{"compound": "AlNiRuNb", "space_group": "I4̄m2", "method": "DFT (r2SCAN)", "volume [Å³/atom]": 14}
{"compound": "Cu₄Zr₃Sc", "space_group": "P4/mmm", "method": "SevenNet-0 (machine-learned potential)", "volume [Å³/atom]": 17}
{"compound": "CaBaSrNSb", "space_group": "Pmmm", "method": "DFT (r2SCAN)", "volume [Å³/atom]": 28}
{"compound": "Cu₂Sr₃Ge₃", "space_group": "Cmcm", "method": "PET-OMat-S (machine-learned potential)", "volume [Å³/atom]": 25}
{"compound": "Mg₂SeTe", "space_group": "P3m1", "method": "hybrid DFT (HSE06)", "volume [Å³/atom]": 30}
{"compound": "FePSe", "space_group": "P2₁/c", "method": "hybrid DFT (HSE06)", "volume [Å³/atom]": 14}
{"compound": "CdMg₂CaTeSe₃", "space_group": "Immm", "method": "DFT (PBEsol)", "volume [Å³/atom]": 24}
{"compound": "Bi₂Au₃K₂Fr", "space_group": "R3̄m", "method": "hybrid DFT (HSE06)", "volume [Å³/atom]": 35}
{"compound": "CoVSi", "space_group": "Pnma", "method": "SevenNet-0 (machine-learned potential)", "volume [Å³/atom]": 12, "expt.": "volume = 12.23 Å³/atom (293 K, diffraction)"}
{"compound": "Al₃Ga₂P₅", "space_group": "C2", "method": "DFT (PBEsol)", "volume [Å³/atom]": 20}
{"compound": "Y2SnS", "space_group": "I41/amd", "method": "PET-OMAD-S (machine-learned potential)", "volume [Å³/atom]": 25}
{"compound": "SbGaO₃", "space_group": "Cm", "method": "hybrid DFT (HSE06)", "volume [Å³/atom]": 13}